Calculated properties

PBE run on Sc2 Se1 Te2, 2D form (remark: doubtful) finished: conduction band minimum below the vacuum level = 4.68 eV
revPBE run on Nb1 O2 [I4₁/amd] finished: near-Fermi-level density of states (DOS, window half-width ≈ 0.2 eV) = 0.262 states/eV per atom
MACE-MPA-0+D3(BJ) (machine-learned potential) run on S3 Se3 Sn2 Ti1 [P3m1] finished: Voigt–Reuss–Hill shear modulus = 21.10 GPa, aggregate Young's modulus Y (VRH) = 52.18 GPa, single-crystal elastic constant C11 = 121.2 GPa, single-crystal elastic constant C12 = 39.83 GPa, single-crystal elastic constant C13 = 7.30 GPa, single-crystal elastic constant C33 = 28.73 GPa
PBE run on BiAlPAs [P3m1], on the lattice of InAlPAs finished: near-Fermi-level density of states (DOS, window half-width ≈ 0.2 eV) = 0.259 states/eV per atom, mean Fermi velocity ⟨v_F⟩ = 5.599 10⁵ m/s
PBEsol run on Zn3In2Si3N8 [Pm] finished: harmonic average of the effective mass of holes over crystal directions = 0.774 mₑ
LDA run on RuCu3Al8 [C222], -1% biaxial strain in the (010) plane finished: atomic volume = 14.3 Å^3/atom
r2SCAN+D3(BJ)-ATM run on Hf3 S3 Se7 Zr2 [P3m1], (0001)-plane biaxial strain: -0.75% finished: calculated E_g = 0.44 eV
MACE-MPA-0 (machine-learned potential) run on Al1 La2 O6 Ru1 [P4/mmm] finished: lowest zone-center optical phonon frequency (negative if imaginary) = 18.21 cm^-1
PBE run on Bi2 Ge1 Te4, 2D form, ε_biax = +1% in plane (remark: doubtful) finished: conduction band minimum below the vacuum level = 5.09 eV
PBE run on Mn2 P1 S6 Sb1, 2D form, same cell size and shape as Mn₂PAsS₆ finished: net magnetic moment μ = 0.40 Bohr magnetons per atom
HSE06@PBE run on cubic K2ReBr6 [Fm-3m], +2% biaxial strain in the (111) plane (remark: not the ground state) finished: calculated E_g = 2.59 eV
PBE run on Ba2 O6 Ti1 Zr1 [P4/mmm], 8 GPa finished: cell parameter a = 5.727 angstrom, unit-cell parameter c = 4.084 angstrom, calculated density = 6.317 g cm⁻³, average nearest-neighbor distance = 2.166 angstrom
PBE run on N1 Ti1 finished: atomic volume = 9.6 Å^3/atom; vs lab value: volume = 9.49 Å³/atom (diffraction)
HSE06@PBE run on Al1 Ga1 O3 [R3c], (112̄0)-plane biaxial strain: -1% finished: calculated smallest direct gap = 5.881 eV; vs lab value: Al1 Ga1 O3 (alloy, R-3c): band gap = 6.45 eV (film, XPS energy-loss onset)
PBE run on hexagonal CdTe, +3% (0001) biaxial strain, out-of-plane dimension fixed finished: lowest zone-center optical phonon frequency (negative if imaginary) = 29.65 cm^-1
PET-OMAD-S (machine-learned potential) run on Ge2Si [P-3m1] finished: atomic volume = 21.7 Å^3/atom